Crystal; Symmetry; System; Method; Result; experiment
6H-Ba4Ta2O9; P63/m; -; HSE06 hybrid DFT; largest principal value of the lattice thermal conductivity tensor at 300 K (HSE06, phonon BTE) 1.06 W/mK; -
ZnFe2Sb2O8(OH)2; P21/c; -; r²SCAN+U; "G 36 GPa; Young's modulus (Y) 92 GPa"; -
orthorhombic CZGS; -; -; HSE06 hybrid DFT; calculated direct band gap 1.78 eV; smallest direct gap 2.38 eV (300 K, electrolyte electroreflectance)
Ca3UO6 (tricalcium uranate); R-3; (01-12)-oriented surface; r2SCAN meta-GGA; specific surface energy 1.02 J m-2; -